DFT results

DFT (PBEsol) gives AlOs2Nb [Fm-3m] a cell volume per atom of 14.6 Å³/atom.
DFT (PBE) predicts that Cd2SeTe [R3m] ((0001) plane strained biaxially by -1.2%) has a strain along the (0001) plane normal of 0.956 %.
DFT (PBEsol) predicts that L12 NiFe3 has a ΔH_f of 0.05 eV atom⁻¹.
PET-MAD-S 1.6 (machine-learned potential) gives PbSiSb2 [P3m1] a single-crystal elastic constant C11 of 34.40 GPa, a single-crystal elastic constant C12 of 46.95 GPa, a single-crystal elastic constant C13 of 25.16 GPa, a single-crystal elastic constant C33 of 37.82 GPa and a single-crystal elastic constant C44 of 8.04 GPa.
DFT (PBE) gives Ba2SrTi3O9 [Cmmm] (at 10 GPa) a m_e* of 0.55 m₀.
DFT (PBEsol) gives CsNiCl3-type CdCsBr3 (uniaxial strain ∥ [0001]: +1%, transverse dimensions constant) a m_e* of 0.31 m₀.
WC gives RuSi2 [Fm-3m] an electronic density of states near the Fermi level (within about 0.2 eV) of 0.751 states/eV per atom and an average Fermi velocity of 5.660 10⁵ m/s.
MACE-MPA-0 (machine-learned potential) predicts that Zr2HfS6 [P-3m1] has a cell volume per atom of 18.4 Å³/atom.
LAK predicts that Zr3SiO8 [P2/m] has a hole conductivity effective mass (directional harmonic mean) of 2.168 m₀.
DFT (PBE) gives CuO [P42/mmc] (uniaxially strained by -2% along [110]) an electronic density of states near the Fermi level (within about 0.2 eV) of 0.565 states/eV per atom, an average Fermi velocity of 2.904 10⁵ m/s, a strain energy of 0.413 meV atom⁻¹ and a uniaxial tensile stress (negative in compression) of -0.574 GPa.
DFT (PBE) gives HgZnSSe [P3m1] (P = 1.5 GPa) a cell volume per atom of 24.6 Å³/atom.
DFT-LDA gives Ge2Si3 [R-3m] ((11-20) plane strained biaxially by +3%) a strain energy of 22.02 meV atom⁻¹ and an average in-plane stress (tensile positive) of 5.511 GPa.
DFT-LDA gives rock salt CeSb ((001) plane strained biaxially by +1%) a total magnetic moment per atom of 0.55 Bohr magnetons per atom. When unstrained CeSb (field-aligned paramagnetic phase above the 1/3 plateau, Fm-3m) is measured, the saturation moment per atom is 1 μB (single crystal, SQUID magnetometry).
PET-OMAD-S (machine-learned potential) gives HgCdSTe [R3m] a lowest q = 0 optical phonon frequency ν_opt (minus sign if imaginary) of 19.82 cm⁻¹.
PET-OMat-S (machine-learned potential) predicts that PtCuAl [I4mm] has a ΔH_f of -0.58 eV atom⁻¹.
DFT (PBEsol) predicts that SnCdP2 [P-4m2] (P = 2 GPa) has a lowest q = 0 optical phonon frequency ν_opt (minus sign if imaginary) of 50.84 cm⁻¹.
DFT (PBE) predicts that BaPbZr2O6 [Amm2] has a hole conductivity effective mass (directional harmonic mean) of 1.430 m₀.
rev-vdW-DF2 predicts that CdPbO2 [P4mm] (on the lattice of MgPbO2) (remark: doubtful: the gap is so narrow that the bands may be crossed or inverted) has a calculated energy band gap of 0.13 eV.
PBE0@PBE predicts that GaAlIn2N4 [Pmm2] has a calculated smallest valence-to-conduction band gap at the same k-point of 2.333 eV.
DFT (PBE) gives ZnMgO2 [P3m1] (P3m1 ordering, 25% unlike pairs) a density ρ of 4.113 g/cm^3, a mean distance to the closest neighbouring atom of 1.996 angstrom, a lattice parameter along the a axis of 3.298 angstrom and a lattice constant c of 20.87 angstrom.
PET-OMat-S+D3(BJ) (machine-learned potential) predicts that MoSTe [R3m] ((0001) in-plane biaxial strain of +3.6%, no out-of-plane cell relaxation) (remark: without LO-TO splitting) has a top zone-centre optical mode of 396 cm⁻¹.
DFT (PBEsol) predicts that AlCuAs2P2 [C2] ((001) plane strained biaxially by -1%) has a strain energy of 2.052 meV atom⁻¹ and an average in-plane stress (tensile positive) of -1.775 GPa.
DFT (PBE) predicts that HfZrGe2 [Immm] has a calculated energy band gap of 0.00 eV.
PBE+D3(BJ) predicts that ZrHf2S6 [C2/m] ((001) plane strained biaxially by -0.5%) has a calculated smallest valence-to-conduction band gap at the same k-point of 0.978 eV.